First-principles data

At the r2SCAN+rVV10 level, the Mössbauer hyperfine parameters of 197Au in CsAuS [#63] shows a gold quadrupole splitting Δ of -5.97 mm/s, an electric field gradient (EFG) Vzz at gold nuclei of -56.2 ×10²¹ V/m² and an asymmetry parameter of the electric field gradient at Au of 0.10.
According to r2SCAN with HSE06 band edges, Cl on O's site in SmOF [R-3m] (in the growth that favours it most) has a defect formation energy at mid-gap of 0.46 eV.
Measurements on LiCl (Fm-3m) find a bulk modulus of 35.4 GPa (4.2 K). According to LAK, B1 lithium chloride has a compression modulus of 36 GPa.
At the r2SCAN+rVV10 with HSE06 band edges level, I-42d MgSiAs2(001) deposited on P-4m2 AlGaAs2(001) [zincblende (100)], coincidence cell 3 (remark: not checked against measurements) shows a valence band step from AlGaAs2 to MgSiAs2 of -0.12 eV and a conduction band step from AlGaAs2 to MgSiAs2 of -0.11 eV.
At the DFT (r2SCAN) level, Sc3PtSi3 [Pnma] shows an electric field gradient (EFG) Vzz at platinum nuclei of 6.80 ×10²¹ V/m² and an asymmetry parameter of the electric field gradient at Pt of 0.40.
According to r2SCAN with spin–orbit coupling, Y3WB7 [#63] (remark: The undoped crystal's own electrons and holes change the coefficient by 10 μV/K or more up to 10²¹ per cm³ at 300 K, up to 10²¹ at 600 K and up to 10²¹ at 900 K, and the second set's often at heavier doping and lower temperature too. Those values, of which some even have their sign reversed, hang on the overlap, and on giving electrons and holes the same relaxation time. r2SCAN can close a real gap. HSE06 gives these bands no gap) has a Seebeck coefficient along b at zero doping and T = 600 K of -9 uV/K and a Seebeck coefficient along b at zero doping and T = 900 K of -13 uV/K.
According to DFT (r2SCAN), Yb2RuH6 [Fm-3m] (at 300 K) has a median mean free path (MFP) of heat-conducting phonons of 39 nm and a median lifetime of the phonons responsible for heat conduction of 18 ps.
According to r2SCAN with HSE06 band edges, a Nb atom occupying a Zr lattice site (Nb_{Zr}) in Sr4Zr3TiO12 [#2] (lattice site 1e (0.5, 0.5, 0), growth environment where the defect forms most readily) (remark: further charges may be stable) has a formation energy at the VBM for charge state +1 of -3.78 eV.